r2SCAN+D4 gives Rb2HgO2 (I4/mmm, No. 139) a mean atomic volume of 24.1 Å³ per atom. As measured, it has a volume of 24.20 Å³/atom (diffraction).
GGA-PBEsol gives LaAuCu2 (Cmcm, No. 63) a mean atomic volume of 18.8 Å³ per atom.
PET-OMat-S (machine-learned potential) gives NiAgCu2Al6 (Cm, No. 8) a mean atomic volume of 15.3 Å³ per atom.
GGA-PBEsol predicts that Ba3In2Ge4 (C2/m, No. 12) has a mean atomic volume of 28.1 Å³ per atom.
r²SCAN predicts that YBiO3 (R-3) has a mean atomic volume of 15.5 Å³ per atom.
GGA-PBEsol gives ruthenium oxide (P4_2/mnm, No. 136) a mean atomic volume of 10.3 Å³ per atom. As measured, RuO2 (P42/mnm) has a volume of 10.45 Å³/atom (diffraction).
PET-OMat-S (machine-learned potential) predicts that Mg2Rh3In (Cmmm, No. 65) has a mean atomic volume of 15.8 Å³ per atom.
GGA-PBEsol gives cadmium metaniobate (Amm2, No. 38) a mean atomic volume of 19.4 Å³ per atom.
PET-OMat-S (machine-learned potential) gives TaNi2Cu (Pmmn) a mean atomic volume of 12.6 Å³ per atom.
GGA-PBEsol gives Sr2GaNbO6 (I4/m) a mean atomic volume of 12.2 Å³ per atom.
LDA gives BaSrAl4O8 (P1, No. 1) a mean atomic volume of 13.8 Å³ per atom.
MACE-MPA-0 (machine-learned potential) predicts that YHfIr2 (Immm) (remark: doubtful) has a mean atomic volume of 19.0 Å³ per atom.